Computed values

Formula & Symmetry & Case & measured & Functional & Result \\
\hline
rhombohedral In1 N2 Sc1 & No. 166 & -4.5% uniaxial strain parallel to [0001] & - & optB88-vdW & lowest zone-center optical phonon frequency (negative if imaginary) 149.9 1/cm \\
monoclinic Gd1 Mo1 O6 Sr2 & No. 14 & - & - & PBE+U & V/N 14.6 Å³/atom \\
HfZr3O8 & I-42m & - & - & MACE-MPA-0 (machine-learned potential) & V/N 11.7 Å³/atom \\
hexagonal sodium bromide (NaBr) & No. 194 & initial space group P$\bar{6}$2m & NaBr (Fm-3m): volume = 26.64 Å³/atom (diffraction) & PET-MAD-S 1.6 (machine-learned potential) & V/N 27.1 Å³/atom \\